Computed values

* Pt2Si (P63/mmc), at 6 GPa: PBE V/N 14.7 Å³/atom [lab value: Pt2Si (I4/mmm) at ambient pressure: volume = 15.49 Å³/atom (diffraction)]
* orthorhombic MgSiN2 (Pna21), -2% uniaxial strain along [100]: PET-OMat-S (machine-learned potential) ΔE vs. the undeformed cell 3.208 meV per atom, uniaxial normal stress (compression negative) -4.679 GPa
* monoclinic Zr3TiPt4Si4 (Pm, monoclinic), +2% biaxial strain parallel to (001), zero out-of-plane strain: r2SCAN (remark: doubtful: the average over energy may be far from the value at the Fermi level itself, and can even change the other way) density of states within about 0.4 eV of the Fermi energy 0.316 states/eV per atom
* rhombohedral FeNi2ReO6 (R3, rhombohedral): PBE+U net magnetization 0.30 Bohr magnetons per atom
* PtRhCu2 (R3m): LAK density of states within about 0.2 eV of the Fermi energy 0.999 states/eV per atom, mean Fermi velocity ⟨vF⟩ 3.617 10⁵ m/s
* TiC (P-6m2): GFN1-xTB (tight binding) total energy with respect to the NaCl-type structure 334.6 meV per atom
* cubic antiperovskite Ba3NSb (Pm-3m, cubic): PBE V/N 34.2 Å³/atom
* tetragonal ordered Ge0.5Sn0.5O (P4mm, tetragonal): PET-OMat-S (machine-learned potential) GH 32.06 GPa, Hill-averaged Young's modulus 74.10 GPa, elastic modulus C11 95.82 GPa, elastic modulus C12 79.23 GPa, elastic modulus C13 -1.13 GPa, elastic modulus C33 43.46 GPa